formula	space group	case	functional	remark	result	measured
AlYCO	#186	-	WC	-	calculated band gap 1.4 eV	-
Sn2HfSe6	#148	at p = 2 GPa	HSE06+D3(BJ)	-	calculated smallest direct gap 1.042 eV	-
Zn2Ag4CaSr5	#12	-	r²SCAN+SOC	doubtful: it includes the strain energy of another functional's geometry	formation energy -0.2 eV/atom	-
NiPt3Fe2	#12	-	PET-OMat-S (machine-learned potential)	without LO-TO splitting	highest zone-center phonon frequency 226 cm-1	-
Sn2S3Se	#46	-2% (001) biaxial strain	PBEsol	-	energy relative to the unstrained cell 5.338 meV/atom; mean in-plane stress, positive in tension -1.824 GPa	-
RhIrMoV	#47	-	PBEsol	-	lowest optical phonon at the zone centre (negative if imaginary) 110.8 cm⁻¹; electron-phonon coupling constant λ 0.619; electrons' mean free path at 300 K 5.657 nm	-
GaGeSb	#166	-	PBEsol	without LO-TO splitting	highest zone-center phonon frequency 247 cm-1	-
AuRbCsSb	#11	-	r2SCAN	-	hole mass (harmonic mean over directions) 1.976 m_e	-
Fr2PI5	I4mm	-	PBEsol	-	mean electronic relative permittivity 4.581; long-wavelength refractive index (mean over directions) 2.140	-
Ag2CaSiS4	#23	-	HISS	-	transverse speed of sound in a polycrystal 1.808 km/s; elastic Debye temperature 218.9 K	-
PrTeF	#129	-	HSE06	-	hole mass (harmonic mean over directions) 0.370 m_e; largest spin moment on one atom 1.966 μB	-
Al3B4N7	#160	at p = 5 GPa	sX-LDA	-	calculated band gap 4.1 eV	-
Ga3AlPBi2As	#25	-	WC	doubtful: it includes the strain energy of another functional's geometry	formation energy -0.1 eV/atom	-
epsilon-Ag3Sn	Pmmn	-0.75% uniaxial strain along [010]	PBEsol	-	volume 18 Å³/atom	unstrained Ag3Sn (Pmmn): volume 18.49 Å³/atom (diffraction)
W5Ti3	P-4m2	-	r2SCAN	-	phonon-limited resistivity at 300 K 102 μΩ cm	-
Zn2ScSbS6	#146	-	LDA	doubtful: it includes the strain energy of another functional's geometry	formation energy -0.8 eV/atom	-